DFT results

1. Ir2ZnB2 (I4/mmm): PBE lattice constant a 2.989 Å, unit-cell parameter c 12.72 Å, calculated density 13.77 g cm⁻³, average nearest-neighbor distance 2.241 Å, shortest Ir–neighbor distance in the first coordination shell 2.156 Å, longest center-to-vertex distance in the Ir coordination polyhedron 2.156 Å [experimental value: a = 2.963, c = 12.621 Å (diffraction)]